{"formula": "Sc4NS", "sg": "C2/m", "xc": "r2SCAN meta-GGA", "lattice parameter a [Å]": 10.97, "lattice parameter b [Å]": 3.379, "unit-cell edge length c [Å]": 6.052, "density ρ [g/cc]": 3.394, "mean nearest-neighbor separation [Å]": 2.285, "conventional unit cell angle β [deg]": 99.76}
{"formula": "chalcopyrite CuBSe2", "sg": "I-42d", "case": "Li substituting for Cu, 1 in 10", "xc": "r2SCAN meta-GGA", "lattice parameter a [Å]": 5.308, "unit-cell edge length c [Å]": 9.628, "average distance from the dopant site to its 4 nearest neighbors [Å]": 2.418, "volume change per atom [%]": 0.330}
{"formula": "C1 N2 Nb2 W1", "sg": "P-6m2", "case": "nitrogen-site sulfur (S_N), 1 of 8 replaced", "xc": "r2SCAN meta-GGA", "lattice parameter a [Å]": 2.980, "unit-cell edge length c [Å]": 8.752, "average distance from the dopant site to its 6 nearest neighbors [Å]": 2.346, "volume change per atom [%]": 3.544}
{"formula": "B3 Ca4 Li1 N6", "sg": "Im-3m", "case": "calcium-site antimony (Sb_Ca), 12.5% Sb substitution", "xc": "DFT (PBEsol)", "lattice parameter a [Å]": 7.119, "volume change per atom [%]": 2.879}
{"formula": "Br4 Cd1 Ge1", "sg": "C2/m", "xc": "r2SCAN+rVV10", "lattice parameter a [Å]": 14.39, "lattice parameter b [Å]": 3.991, "unit-cell edge length c [Å]": 6.930, "density ρ [g/cc]": 4.805, "mean nearest-neighbor separation [Å]": 2.795, "conventional unit cell angle β [deg]": 118.7}
{"formula": "Ir1 Li4 O5", "sg": "I4/m", "case": "oxygen-site fluorine (F_O) (next to 1 Ir and 5 Li), 6.67% F substitution", "xc": "r2SCAN meta-GGA", "lattice parameter a [Å]": 6.620, "unit-cell edge length c [Å]": 3.915, "average distance from the dopant site to its 6 nearest neighbors [Å]": 2.114, "volume change per atom [%]": 0.901}
{"formula": "Au1 Cs4 H3", "sg": "Pmmm", "case": "gold-site silver (Ag_Au), 1 of 4 replaced", "xc": "r2SCAN meta-GGA", "lattice parameter a [Å]": 4.636, "lattice parameter b [Å]": 6.811, "unit-cell edge length c [Å]": 9.553, "average distance from the dopant site to its 6 nearest neighbors [Å]": 3.547, "volume change per atom [%]": 0.852}
{"formula": "Au5 V1", "sg": "P2/m", "xc": "r2SCAN meta-GGA", "lattice parameter a [Å]": 4.153, "lattice parameter b [Å]": 4.067, "unit-cell edge length c [Å]": 6.470, "density ρ [g/cc]": 16.62, "mean nearest-neighbor separation [Å]": 2.850, "average distance from V to its 12 nearest neighbors [Å]": 2.879}
{"formula": "trilayer nickelate La4Ni3O8", "xc": "DFT (PBEsol)", "lattice parameter a [Å]": 3.896, "unit-cell edge length c [Å]": 26.07, "measured": "a = 3.971, c = 26.106 Å (diffraction)"}
{"formula": "C4 Mo1 Si2 Ta1", "sg": "P3m1", "xc": "r2SCAN meta-GGA", "lattice parameter a [Å]": 3.148, "unit-cell edge length c [Å]": 11.03, "density ρ [g/cc]": 6.689, "mean nearest-neighbor separation [Å]": 1.951, "minimum interatomic distance [Å]": 1.901}
{"formula": "CaYB2O6", "sg": "R-3", "xc": "r2SCAN meta-GGA", "lattice parameter a [Å]": 5.017, "unit-cell edge length c [Å]": 16.95}
{"formula": "Mo1 N1 Ta1", "sg": "P4/nmm", "case": "molybdenum-site lithium (Li_Mo), 12.5% Li substitution", "xc": "r2SCAN meta-GGA", "lattice parameter a [Å]": 3.068, "unit-cell edge length c [Å]": 7.788, "mean separation between the doped site and its nearest neighbour (NN) [Å]": 2.058, "volume change per atom [%]": -0.924}